Calculated properties

GW (G0W0 from PBE) predicts that zinc-blende ZnS (F-43m) (+1% biaxial strain in the (111) plane) has a calculated minimum direct band gap of 3.250 eV. Experimentally, unstrained ZnS (zinc blende, F-43m) has a band gap of 3.7 eV.

PBEsol predicts that In3Al5Sb8 (Cm, #8) has a calculated minimum direct band gap of 0.685 eV.

GLLB-SC gives a sheet of WMoS4 (on the lattice of WMoSe4) a calculated minimum direct band gap of 1.756 eV.

HSE06 gives HfSe2 (hafnium diselenide) (P-3m1, #164) (P = 2 GPa) (remark: doubtful: the step to a band edge, which was taken from another method's bands, may not hold here) a calculated minimum direct band gap of 1.930 eV. As measured, HfSe2 (1T, P-3m1) at ambient pressure has a smallest direct gap of 2.02 eV (reflectivity).

RPBE gives InAlAsSb (Pmm2, #25) a calculated minimum direct band gap of 0.183 eV.

GFN1-xTB (tight binding) gives CSi9 (I-4) a calculated minimum direct band gap of 1.042 eV.

HSE06@PBE gives InGa2AlO6 (R3, #146) (uniaxial strain ∥ [1-100]: -0.75%) a calculated minimum direct band gap of 4.825 eV.

PBE0@PBE gives zinc-blende cadmium sulfide (F-43m, #216) a calculated minimum direct band gap of 2.760 eV. Experimentally, CdS (F-43m) has a band gap of 2.37 eV (zincblende).